Compound, Symmetry, Case, lab value, Functional, Remark, Result
14H-SiC, -, -, volume 10.35 Å³/atom (diffraction), r²SCAN, -, volume 10 A^3/atom
ordered In2S1.5Te1.5, "C2/m, #12", +1% (100) biaxial strain, -, r2SCAN+rVV10, -, length of lattice vector a 19.79 Å; b 4.004 Å; unit-cell edge length c 7.132 Å; calculated density 5.548 g cm⁻³; average nearest-neighbor distance 2.674 Å; shortest bond length from Te to its first coordination sphere 2.809 Å
B1 BaSe, -, pressurized to 1.5 GPa, BaSe (Fm-3m) at ambient pressure: band gap 3.7 eV, PBE, -, calculated bandgap energy 1.9 eV
F5 Mo2 N5 Sn2, "Pm, #6", -, -, PBEsol, doubtful, longest Sn–X distance (X = first-shell neighbor) 2.344 Å